Simulation summary

HfSiO4 [Cmmm], +1.5% uniaxial strain along [001] | HSE06@PBE | computed lowest direct bandgap: 3.759 eV
ordered Mg0.75Zn0.25O [P4/mmm], -3% axial strain in the [001] direction | revPBE+D3(BJ) | total energy per atom referenced to zero strain: 8.988 meV/atom | stress along the uniaxial loading direction (positive for tension): -10.38 GPa
GeBi3SbS7 [P3m1] | rev-vdW-DF2 | computed lowest direct bandgap: 0.513 eV
ordered AlTe0.5Se0.5 [R3m] | PBE+D3(BJ) | effective mass of electrons: 0.36 m_e
Hg4Cr2As3I3 [Pm], ε_biax = +0.75% in the (100) plane | PBEsol | maximum first-shell bond length around mercury: 3.322 angstrom | lattice strain Δd/d0 of the (100) planes: -0.895 %
Rb2PbO2 [P212121] | MACE-MPA-0 (machine-learned potential) | GH: 10.73 GPa | Young's modulus (Voigt–Reuss–Hill average): 25.71 GPa | polycrystalline Poisson's ratio ν (Hill average): 0.198 | vL (polycrystal): 2.347 km/s | isotropic aggregate VS: 1.440 km/s | θD from the mean sound velocity: 159.1 K
tetragonal cesium superoxide, ε_biax = -2% in the (001) plane | AM05 | atomic volume: 22.6 Å³ per atom; vs experimental value: unstrained CsO2 (I4/mmm): volume = 24.55 Å³/atom (diffraction)
NaGdGa6 [P4/mmm] | MACE-MPA-0 (machine-learned potential) | atomic volume: 19.6 Å³ per atom
AlBN2 [Amm2], under 1 GPa pressure | LDA | effective mass of electrons: 0.46 m_e
wurtzite mercury telluride [P63mc] | PET-OMAD-S (machine-learned potential) | bulk modulus B0: 38 GPa; vs experimental value: HgTe (zincblende, F-43m): bulk modulus = 43 GPa
SrSnSe3 [P63/mmc] | PBEsol | softest optical mode frequency at q = 0 (negative if unstable): -77.99 cm^-1
wurtzite aluminum nitride, -2% axial strain in the [0001] direction | GW (G0W0 from LDA) | computed E_gap: 5.67 eV; vs experimental value: unstrained AlN (hexagonal, P63mc): band gap = 6.3 eV
CuAl2 [P-3m1] | LDA | near-Fermi-level density of states (DOS, window half-width ≈ 0.2 eV): 0.234 states/eV per atom
MgPbO3 [R3c] | PBE | bulk modulus B0: 118 GPa
HfTiN [Cmmm], -3% uniaxial strain along [010] | PET-OMAD-S (machine-learned potential) | atomic volume: 13.3 Å³ per atom
Ba2YZn4O8 [Cmmm], lattice parameters set to Ba2YCu4O8 values | PBE | mean distance to the closest neighbouring atom: 2.099 angstrom | average Zn-site bond length (4 nearest neighbors): 1.971 angstrom
InGaAl2Sb4 [P-4m2] | r²SCAN | softest optical mode frequency at q = 0 (negative if unstable): 44.63 cm^-1
Fe2CoMn [P4/mmm] | LDA (remark: without LO-TO splitting) | maximum zone-center phonon frequency (no LO-TO splitting): 226 cm^-1
trigonal selenium [P3221], under 4 GPa pressure | PBE+D3(BJ) | volumetric strain: -10.53 %
NbO2 (niobium dioxide) [C2/m] | r²SCAN | enthalpy of formation: -2.80 eV/atom; vs experimental value: NbO2 (tetragonal, I41/a): formation enthalpy = -807 kJ/mol (298 K)
In2AlAs3 [I-4m2] | GLLB-SC | directionally averaged hole effective mass (harmonic mean): 0.093 m_e
ordered SnS1.5Se0.5, ultrathin sheet, under an in-plane biaxial strain of +3% | PBEsol | mean distance to the closest neighbouring atom: 2.620 angstrom | thickness t measured between outermost atomic centres: 3.016 angstrom | minimum distance from Se to its nearest neighbors: 2.710 angstrom | maximum first-shell bond length around selenium: 2.716 angstrom
ordered Sn0.5Si0.5O2 [Cmmm], (001) in-plane biaxial strain of +2.4%, no out-of-plane cell relaxation | PET-OMAD-S (machine-learned potential) (remark: without LO-TO splitting) | maximum zone-center phonon frequency (no LO-TO splitting): 760 cm^-1
ordered AlAs0.5Sb0.5 [P-4m2] | r²SCAN | atomic volume: 26.1 Å³ per atom